GGA-PBE run on Li5Fe2N4 (I222) finished: net magnetization = 0.0 μ_B/atom
r²SCAN run on RbVP2S7 (C2) finished: largest atomic magnetic moment = 1.70 μB, μ_0M_s = 0.00 T, energy change from FM to the most stable non-FM ordering = -3 meV per magnetic atom
GGA-PBEsol run on Cs3AuSe2 (R-3c) finished: calculated energy band gap = 1.9 eV
GGA-PBE run on UReB3 (P6_3/mmc) finished: average volume per atom = 11 Å3/atom [experimental value: volume = 11.40 Å³/atom (diffraction)]
r2SCAN+U run on LaGdFe2O6 (Pmn2_1) finished: enthalpy of formation = -2.8 eV per atom
PBE0 run on MgBeF4 (I4_1/amd) finished: enthalpy of formation = -3.5 eV per atom
r²SCAN run on LiHfCo2H6 (Fm-3m) finished: net magnetization = 0.0 μ_B/atom
r2SCAN+rVV10 run on BaHgSe2 (Pa-3) finished: shear modulus μ = 10 GPa, modulus of elasticity in tension = 27 GPa
r2SCAN+rVV10 run on Pb(OH)2 (P31m) finished: calculated Eg^dir = 3.04 eV
r²SCAN run on LiCa4SnGe2 (I4/mcm) finished: enthalpy of formation = -0.7 eV per atom
r2SCAN+rVV10 run on Mo5Se6Cl6 (P31m) finished: enthalpy of formation = -1.0 eV per atom
r²SCAN run on CrVO4-type TiPO4 finished: largest atomic magnetic moment = 0.66 μB, μ_0M_s = 0.00 T, energy change from FM to the most stable non-FM ordering = -38 meV per magnetic atom